DFT results

Crystal; Symmetry; Theory; Bulk modulus [GPa]; observed
TaSi2C3; P3m1; PET-OMat-S (machine-learned potential); 197; -
cristobalite-type BPO4; I-4; DFT (PBEsol); 56; bulk modulus 56 GPa (powder, high-pressure X-ray diffraction)
ZnAl2O4 spinel; No. 227; r2SCAN meta-GGA; 213; bulk modulus 201.7 GPa (normal spinel, high-pressure powder X-ray diffraction)
orthorhombic Ti2CoNiGe2; No. 31; PET-OMat-S (machine-learned potential); 155; -